Simulation summary

Compound & Space group & Case & Theory & Remark & Result & experimental value \\
\hline
HgAl2S2 & P-6m2, #187 & - & r2SCAN+rVV10 & with spin-orbit coupling & energy relative to competing phases 84 meV/atom & - \\
Ti5Ge2N8 & R-3m, #166 & - & r2SCAN & - & E_form -1.33 eV/atom & - \\
Rb3KLi2Fe2F12 & P4/nmm, #129 & (001) surface plane & r2SCAN & - & γ_surf 0.45 J/m² & - \\
CaCo6O12 & C2/m, #12 & temperature: 300 & r2SCAN+U & without scattering by spins & largest principal value of the r2SCAN+U BTE lattice thermal conductivity tensor at 300 K 46.48 W m⁻¹ K⁻¹; average κL at 300 K without isotope scattering (r2SCAN+U, phonon BTE) 29.12 W m⁻¹ K⁻¹; BTE-calculated LTC along the a axis at 300 K using r2SCAN+U 4.54 W m⁻¹ K⁻¹; lattice contribution to the thermal conductivity along b at 300 K (Peierls–Boltzmann equation, r2SCAN with a Hubbard U correction) 37.03 W m⁻¹ K⁻¹; κL along c at 300 K (r2SCAN+U, phonon BTE) 46.47 W m⁻¹ K⁻¹ & - \\
KFe2SbO6 & R-3, #148 & temperature: 300 & r2SCAN+U & - & r2SCAN+U BTE 4ph share of heat-carrying phonon scattering at T = 300 K 10.9 %; thermal-conductivity-weighted median phonon mean free path Λ50 at 300 K (Boltzmann transport, r2SCAN with Hubbard U) 22.4 nm & - \\
Na2Cd11 & Pm-3, #200 & - & r2SCAN & - & total magnetic moment per atom 0.00 μB per atom & - \\
ordered SiTe0.5S1.5 & C2, #5 & temperature: 300 & HSE06 & - & lattice thermal conductivity along the most conductive direction at 300 K from the Boltzmann transport equation with HSE06 9.76 W m⁻¹ K⁻¹; mean phonon thermal conductivity κph at 300 K for isotopically pure material (Boltzmann transport, HSE06) 8.01 W m⁻¹ K⁻¹; relative contribution of four-phonon processes to the scattering of heat-carrying modes at 300 K, from the Boltzmann transport equation with HSE06 11.5 %; phonon MFP at 50% of cumulative κL at 300 K from the HSE06 Boltzmann transport equation 59.0 nm; κ_lat (a axis, 300 K, HSE06 BTE) 7.39 W m⁻¹ K⁻¹; κL along b at 300 K (BTE, HSE06) 6.33 W m⁻¹ K⁻¹ & - \\
InGaO3 & R3c & - & r2SCAN & - & atomic volume 11.0 Å³ per atom & InGaO3 (P63/mmc): volume 11.42 Å³/atom (diffraction) \\